DFT results

At the r²SCAN level, V2Al (Fmmm, #69) shows a D_calc of 5.162 g/cm^3, an avg. NN distance rNN of 2.582 Å, a lattice parameter a of 3.163 Å, a unit-cell edge length b of 4.148 Å, a c-axis length of 12.64 Å and a mean distance d_avg of the 8 nearest atoms from the V site of 2.613 Å.

At the r2SCAN+SOC level, HfTiZr6Pd4 (I4mm) shows an E_form of -0.49 eV atom⁻¹.

According to revTPSS, GaAl2SbP2 (Cm, #8) has a me* of 0.33 m_e.

At the rVV10 level, Au2RuBr6 (R-3, #148) (remark: doubtful; without LO-TO splitting) shows a highest-frequency Γ mode without LO–TO splitting of 215 cm⁻¹.

According to r2SCANh, KRbLiVTe4 (I-4) has a theoretical minimum direct band gap of 1.432 eV.

At the PET-MAD-S 1.6 (machine-learned potential) level, Y4GaN5 (Immm, #71) shows an E_form of -1.56 eV atom⁻¹.

According to HSE06+D3(BJ), Sb4Se4TeS (P2/m) has a theoretical bandgap of 0.17 eV.

At the PBEsol level, chalcopyrite MgSiN2 (I-42d, #122) (+3% [110] uniaxial strain) (remark: without LO-TO splitting) shows a highest-frequency Γ mode without LO–TO splitting of 860 cm⁻¹. Experimentally, unstrained MgSiN2 (wurtzite-derived orthorhombic, Pna21) has a highest zone-centre phonon of 1026 cm⁻¹ (powder, Raman).

At the PBEsol level, Al2C3N6 (R-3c, #167) shows an E_form of -0.47 eV atom⁻¹.

At the HSEsol level, Cd2Pb3S3Se2 (Imm2, #44) shows a theoretical bandgap of 1.44 eV.

At the r2SCAN+rVV10 level, Zn2TiSnO6 (R3, #146) (in the Zn2TiGeO6 lattice) shows a theoretical minimum direct band gap of 3.563 eV.

At the PBEsol level, Sr2ZnO3 (Pnma) (+1% biaxial strain in the (100) plane) (remark: without LO-TO splitting) shows a highest-frequency Γ mode without LO–TO splitting of 522 cm⁻¹.